Calculated properties

PBEsol predicts that LiTlZrF6 [P312] has an elastic Debye temperature of 199.4 K.

HSE06+D3(BJ) predicts that Bi3S3O2 [I4/mmm, no. 139] (+1.5% uniaxial strain along [100]) has a calculated band gap of 0.57 eV.

r²SCAN predicts that Sr4AlGa3O10 [Fmm2, no. 42] has a volume of 13.2 Å³ per atom.

HSE06 predicts that Ti3Pt4 [I4/mmm, no. 139] (-1.6% uniaxial strain along [100]) has a calculated band gap of 0.00 eV.

AM05 predicts that TaTi3Mo4 [Pmmm] has a calculated band gap of 0.00 eV.

MACE-MPA-0 (machine-learned potential) predicts that SrNiZnGe2 [I4mm, no. 107] has a formation energy of -0.42 eV per atom.

MACE-MPA-0 (machine-learned potential) predicts that SrNiRuGe2 [I-4m2, no. 119] has a formation energy of -0.51 eV per atom.

PET-MAD-S 1.6 (machine-learned potential) gives CaBe2As2 [P-3m1, no. 164] a formation energy of -0.76 eV per atom.

rSCAN predicts that Ca2CuN2 [I4/mmm, no. 139] has a calculated band gap of 0.00 eV.

rVV10 gives tetrabromosilane [I-42m, no. 121] (remark: without LO-TO splitting) a highest zone-center phonon of 439 cm⁻¹.

LDA+U gives EuRhGa [P4/nmm, no. 129] a magnetic moment of 2.36 μB per atom.

PBEsol predicts that Ga2SeTe2 [Cc] has a formation energy of -0.36 eV per atom.

MACE-MPA-0+D3(BJ) (machine-learned potential) gives carbon dioxide [R-3m, no. 166] (at 1.5 GPa) a volume of 14.8 Å³ per atom. Experiment gives CO2 (Pa-3) at ambient pressure a volume of 14.82 Å³/atom (150 K, diffraction).

HSE06 gives LiScSn2O6 [R3, no. 146] a volume of 11.4 Å³ per atom.

r²SCAN predicts that MgZn3TeS2Se [Amm2, no. 38] has a volume of 23.3 Å³ per atom.

r2SCAN+D3(BJ) gives 3R-molybdenum disulphide a calculated smallest direct gap of 1.811 eV.

PET-MAD-S 1.6 (machine-learned potential) gives CdAl4As4S [R3m] an elastic constant C44 of 30.48 GPa, a Poisson's ratio (Hill average) of 0.274, a longitudinal speed of sound in a polycrystal of 5.363 km/s, a transverse speed of sound in a polycrystal of 2.992 km/s and an elastic Debye temperature of 347.2 K.

LDA predicts that Mo3WS12 [P4] has a hole mass (harmonic mean over directions) of 0.897 m_e.

HSE06 gives MgCu2Cd [Fm-3m] a calculated band gap of 0.00 eV.

PET-OMat-S (machine-learned potential) gives MnFeAgAl3 [I4/mmm] (remark: without LO-TO splitting) a highest zone-center phonon of 364 cm⁻¹.

r²SCAN gives PtPbBiO6 [P312] (+1.2% biaxial strain in the (0001) plane) a lowest optical phonon at the zone centre (negative if imaginary) of 70.21 cm⁻¹.

HSE06 predicts that Pt2AgGa [I4/mmm, no. 139] (remark: without LO-TO splitting) has a highest zone-center phonon of 205 cm⁻¹.

RPA@r2SCAN predicts that alpha-tin monoselenide [Pnma, no. 62] has a formation energy of -0.47 eV per atom. Experiment gives it a formation enthalpy of -21.5 kcal/mol (298 K).

r2SCAN+D3(BJ) gives Zn2Cd3Te5 [I-4m2, no. 119] an electron effective mass of 0.10 electron masses.